Computed values

With DD-RSH-CAM with spin-orbit coupling, we obtain for BrCl3Pb2 (space group Pmn21) a calculated Eg^dir − Eg (DD-RSH-CAM) of 0.24 eV.
Calculations on Br4CsLa (space group R-3m) with HSEsol yield a volume per atom of 38.0 A^3/atom.
With DFT-r2SCAN, we obtain for AlGaGd (space group Imm2) an E_form of -0.62 eV/atom.
Calculations on FeSiW (space group Pnma) with DFT-r2SCAN yield a magnetization M of 0.00 μB/atom.
With r²SCAN+U, we obtain for Cr2O3F (space group Pmc21) a largest atomic magnetic moment of 2.26 Bohr magnetons, a saturation magnetisation μ_0M_s of 0.91 T, an abs((N_↑ − N_↓)/(N_↑ + N_↓)) at EF of 100 % and an energy by which FM order is favored over the best competing order of 15 meV per magnetic atom.
With DFT-r2SCAN, we obtain for Ba2CrO6Ta (space group Fm-3m) a ρ of 7.67 g cm⁻³ and a crystal binding energy relative to isolated atoms of 6.38 eV/atom.
With DFT-HSE06, we obtain for O6Pb2SrTe (space group R-3) a calculated smallest valence-to-conduction band separation at the same k-point of 4.34 eV.
With DFT-r2SCAN, we obtain for CrH4Ti (space group C2/m) a magnetization M of 0.00 μB/atom.
With DFT-r2SCAN, we obtain for β-Al2O5Ti (space group Cmcm) a K0 of 203 GPa.
With DFT-HSE06, we obtain for TbBiF6 (space group Fm-3m) (remark: 4f levels left out) a calculated electronic band gap of 6.80 eV.
Calculations on AlSiU (space group P63/mmc) with DFT-r2SCAN yield a volume per atom of 20.3 A^3/atom.
Calculations on distorted inverse spinel CuLiO4V with r²SCAN+U yield a volume per atom of 10.1 A^3/atom. When it is measured, the volume is 10.26 Å³/atom (diffraction).
Calculations on Pt2ScY (space group Pmmn) with DFT-r2SCAN yield a magnetization M of 0.00 μB/atom.
With r²SCAN+rVV10, we obtain for MgS2Zn (space group Pna21) an E_form of -1.30 eV/atom.
With DFT-HSE06, we obtain for AlZrO2N (space group P3m1) a calculated smallest valence-to-conduction band separation at the same k-point of 3.81 eV.
Calculations on B2CaCo2Ni (space group Cmmm) with DFT-r2SCAN yield a calculated electronic band gap of 0.00 eV.
Calculations on CoFe2 (space group P-3m1) with DFT-r2SCAN yield a ρ of 8.24 g cm⁻³, an energy above the convex hull of competing phases of 49 meV/atom, a crystal binding energy relative to isolated atoms of 4.80 eV/atom and an electronic density of states at the Fermi level N(EF) of 0.35 per eV per atom.
With DFT-PBE, we obtain for Heusler MnPd2Sn a volume per atom of 16.6 A^3/atom. In experiments on it, the volume is 16.25 Å³/atom (diffraction).
With DFT-r2SCAN, we obtain for Ce2IrPt4Si3 (space group Ibam) a magnetization M of 0.00 μB/atom.
With DFT-HSE06, we obtain for CsGaHg2S4 (space group I-42m) a calculated smallest valence-to-conduction band separation at the same k-point of 0.50 eV.
With DFT-r2SCAN, we obtain for F6HgTl2 (space group P4/nmm) a magnetization M of 0.00 μB/atom.
With DFT-r2SCAN, we obtain for Sr2InRuO6 (space group P42/n) an E_form of -2.22 eV/atom.
Calculations on AsGa2P (space group P3m1) with DFT-HSE06 yield a volume per atom of 21.7 A^3/atom.
With DFT-r2SCAN, we obtain for Al3MnZr5 (space group P63/mcm) an E_form of -0.35 eV/atom.